Ca4Ni (space group R-3m); GGA-PBEsol; density of states N(E) averaged over approximately E_F ± 0.4 eV 0.708 states/eV per atom
Cr3Ir (space group Pm-3n), Ti substituting for Ir, 1 in 8; optPBE-vdW; density of states N(E) averaged over approximately E_F ± 0.4 eV 1.341 states/eV per atom
HfPd2Te6 (space group P-3m1), I_{Te} defect (site 2 of 3), 1 in 24; r²SCAN; density of states N(E) averaged over approximately E_F ± 0.4 eV 0.454 states/eV per atom
Pd7Cu4In (space group P-1), Va_{Pd}^× defect (site 2 of 4), 24-atom cell; HSE06; density of states N(E) averaged over approximately E_F ± 0.4 eV 0.268 states/eV per atom
Ba3Ta2TiO9 (space group P-3m1), Ti_{Ta}^× defect, 45-atom cell; LDA; density of states N(E) averaged over approximately E_F ± 0.4 eV 0.242 states/eV per atom
Ti4Nb3 (space group P2_1/m), Ti_{Nb}^× defect (site 1 of 3), 28-atom cell; GGA-PBEsol; density of states N(E) averaged over approximately E_F ± 0.4 eV 1.586 states/eV per atom
ZrIrSn (space group P-62c), Al substituting for Sn, 1 in 12; GGA-PBEsol; density of states N(E) averaged over approximately E_F ± 0.4 eV 0.386 states/eV per atom
BaCaCoN2 (space group C2/m); MS1; density of states N(E) averaged over approximately E_F ± 0.4 eV 0.350 states/eV per atom; spin polarisation of the electronic states near the Fermi level -37.13 %; maximum atom-resolved spin moment 1.381 μB
La6Sn3O2 (space group I4/mmm); r2SCAN+D3(BJ); density of states N(E) averaged over approximately E_F ± 0.4 eV 0.487 states/eV per atom
MgPd4Sb (space group C2/m); HSE06; density of states N(E) averaged over approximately E_F ± 0.4 eV 0.291 states/eV per atom
BaSrPtZn (space group R3m), Ba_{Sr}^× defect, 28-atom cell; HSE06; density of states N(E) averaged over approximately E_F ± 0.4 eV 0.601 states/eV per atom
HfTiNi4 (space group F-43m), neutral Ti-on-Ni antisite, 24-atom cell; r2SCAN+SOC; density of states N(E) averaged over approximately E_F ± 0.4 eV 0.974 states/eV per atom
Pd3AuBi2Sb6 (space group R-3); mBEEF; density of states N(E) averaged over approximately E_F ± 0.4 eV 0.396 states/eV per atom
CaMg5Ga2 (space group Immm), Cd_{Ga} defect, 1 in 6; MS-B86bl; density of states N(E) averaged over approximately E_F ± 0.4 eV 0.335 states/eV per atom
Ti6O (space group C2/m); OFR2; density of states N(E) averaged over approximately E_F ± 0.4 eV 0.859 states/eV per atom
RuPtAl4 (space group R-3m); mBEEF; density of states N(E) averaged over approximately E_F ± 0.4 eV 0.440 states/eV per atom
SrLa2Rh9 (space group R-3m); SG4; density of states N(E) averaged over approximately E_F ± 0.4 eV 1.077 states/eV per atom
Ba4Ru3O10 (space group Cmce); r²SCAN; density of states N(E) averaged over approximately E_F ± 0.4 eV 0.324 states/eV per atom; spin polarisation of the electronic states near the Fermi level -54.55 %; maximum atom-resolved spin moment 1.070 μB [observed: ordered moment = 1 μB (for Ru, roughly, the largest, on the Ru at the trimers' ends)]
Zr2InN (space group P63/mmc); GGA-PBEsol; density of states N(E) averaged over approximately E_F ± 0.4 eV 0.398 states/eV per atom
Ti6RuCu5 (space group P4mm), Va_{Ti}^× defect (site 6 of 6), 48-atom cell; GGA-PBEsol; density of states N(E) averaged over approximately E_F ± 0.4 eV 0.724 states/eV per atom
LiMn3S4F2 (space group P-3m1), Se substituting for S (3-fold site), 1 in 12; HSE06; density of states N(E) averaged over approximately E_F ± 0.4 eV 0.151 states/eV per atom; spin polarisation of the electronic states near the Fermi level 99.59 %; total magnetic moment per cell 36 μB; maximum atom-resolved spin moment 4.314 μB
TaW3S4Se4 (space group Cm); r2SCAN+D3(BJ); density of states N(E) averaged over approximately E_F ± 0.4 eV 0.253 states/eV per atom
ScZnSn (space group Pnma), Va_{Zn}^× defect, 24-atom cell; r2SCAN+SOC; density of states N(E) averaged over approximately E_F ± 0.4 eV 0.495 states/eV per atom
TiPt12Sn3 (space group P4/mmm), Va_{Pt}^× defect (site 4 of 5), 32-atom cell; TM; density of states N(E) averaged over approximately E_F ± 0.4 eV 0.355 states/eV per atom